First-principles data

chloromagnesite (MgCl2) / PBE+D2 / lowest optical phonon at the zone centre (negative if imaginary) 150.6 cm⁻¹
intermetallic TaMnNiAl (F-43m, #216), fixed TaMnIrAl cell / LDA / density of states within about 0.2 eV of the Fermi level 0.800 states/eV per atom / mean Fermi velocity 2.838 10⁵ m/s / largest spin moment on one atom 0.000 μB
CaSrRu2O6 (calcium strontium ruthenium oxide) (Amm2, #38) / GGA-PBEsol / density 6.198 g/cm³ / mean distance to the nearest neighbour 2.067 Å / lattice constant a 7.308 Å / lattice constant b 3.181 Å / lattice constant c 9.815 Å / mean distance from the Ca site to its 8 nearest neighbours 2.443 Å
hcp Ir (P63/mmc, #194) / LDA / volume 13.9 Å³/atom; vs experiment: Ir (Fm-3m): volume 14.15 Å³/atom (diffraction)
intermetallic PtPd4 (R-3m, #166), uniaxial ε_[0001] = +2%, ε_⊥ = 0 / GGA-PBEsol / mean distance to the nearest neighbour 2.743 Å / shortest distance from Pd to its first shell of neighbours 2.743 Å / longest distance from Pd to its first shell of neighbours 2.796 Å
TiSnS2Se2 (P2/m, #10) / PBE+D3(BJ) / mean distance from the Sn site to its 6 nearest neighbours 2.664 Å
BN (Fmm2, #42) / r²SCAN (remark: doubtful: it includes the strain energy of another functional's geometry) / energy relative to the P63/mmc structure -0.31 meV/atom
In2AlN3 (I-4m2) / GGA-PBE / volume 14.1 Å³/atom
CsCrF3 (cesium chromium fluoride) (C2/m, #12) / GGA-PBE (remark: doubtful) / mean electron mass 2.47 m_e
AgTlV2O6 (silver thallium vanadium oxide) (C2/c, #15) / PBE+U / volume 16.7 Å³/atom; vs experiment: volume 15.63 Å³/atom (diffraction)
Te (Pmma, #51) / revTPSS (remark: doubtful: it relaxed to a cell whose proportions differ from the given one's by over 8%) / density of states within about 0.2 eV of the Fermi level 0.524 states/eV per atom / mean Fermi velocity 11.37 10⁵ m/s / energy relative to the C2/m structure 15.87 meV/atom
Ge3Si3N8 (Pm), -0.75% uniaxial strain along [010] / LDA (remark: doubtful) / mean electron mass 0.48 m_e
NbW2MoSi8 (niobium tungsten molybdenum silicide) (Cmmm, #65), (100) biaxial strain, ε = +3% / GGA-PBE (remark: doubtful: the average over energy may be far from the value at the Fermi level itself, and can even change the other way) / density of states within about 0.4 eV of the Fermi level 0.249 states/eV per atom
AlTaW2Mo4 (R-3m) / GGA-PBEsol / volume 15.6 Å³/atom
10H-SiC (P3m1, #156), ε_[1-100] = -1%, uniaxial / PET-OMAD-S (machine-learned potential) / energy relative to the unstrained cell 1.428 meV/atom / uniaxial stress, positive in tension -4.431 GPa
Ba4PbSn5O15 (barium lead tin oxide) (P4/mmm, #123) / GGA-PBEsol (remark: doubtful: it includes the strain energy of another functional's geometry) / energy of formation -2.16 eV/atom
In2SeS, 2D sheet, biaxially strained in plane by -1% / GGA-PBEsol (remark: doubtful) / electron affinity 4.67 eV
Sc2Ge2Se5 (P-3m1) / GGA-PBE / calculated band gap 0.82 eV
Ge7Sn (Cm, #8) / GFN1-xTB (tight binding) / volume 25.2 Å³/atom
Zr5Nb2N7 (C2/m) / GGA-PBE / density 7.461 g/cm³ / mean distance to the nearest neighbour 2.239 Å / lattice constant a 10.64 Å / lattice constant b 3.210 Å / lattice constant c 9.684 Å / β of the conventional cell 95.35 °
ScBi2AlO6 (scandium bismuth aluminum oxide) (R3, #146) / GGA-PBE / lowest optical phonon at the zone centre (negative if imaginary) 92.81 cm⁻¹
Ga2PAs (P3m1, #156), fixed In2PAs cell / PET-OMAD-S (machine-learned potential) (remark: without LO-TO splitting) / top optical phonon 253 cm-1
intermetallic TiCo2Ni (P4/mmm, #123), (100) biaxial strain, ε = +1.6% / LDA / calculated band gap 0.00 eV
Pd6GeSi2 (P-62m, #189), ε_[11-20] = +1%, uniaxial / LDA / density of states within about 0.2 eV of the Fermi level 0.229 states/eV per atom
Mn3GaN (manganese gallium nitride) (Pm-3m, #221) / PET-OMat-S (machine-learned potential) / volume 10.8 Å³/atom; vs experiment: volume 11.85 Å³/atom (diffraction)
SnSeTe (P63mc), at 1.5 GPa / LDA / volume 26.0 Å³/atom
rock-salt MgSe (Fm-3m, #225), uniaxial ε_[110] = +1.5%, ε_⊥ = 0 / GGA-PBE / energy relative to the unstrained cell 1.652 meV/atom / uniaxial stress, positive in tension 1.660 GPa
MoSSe, 2D sheet, biaxially strained in plane by -1% / PET-OMAD-S (machine-learned potential) / energy relative to the unstrained cell 2.755 meV/atom / mean in-plane stress, positive in tension -1.525 N/m
GaAl2N2As (P3m1, #156) / PET-OMat-S (machine-learned potential) / energy of formation -0.63 eV/atom
K2TaSbO6 (P4/mmm) / SevenNet-0 (machine-learned potential) / volume 13.1 Å³/atom
Pt6Ge2Si (P-62m, #189), ε_[1-100] = +1%, uniaxial / GGA-PBE / volume 15.5 Å³/atom
LiPbVF6 (P-31c) / PBE+U / lattice constant a 5.342 Å / lattice constant c 10.64 Å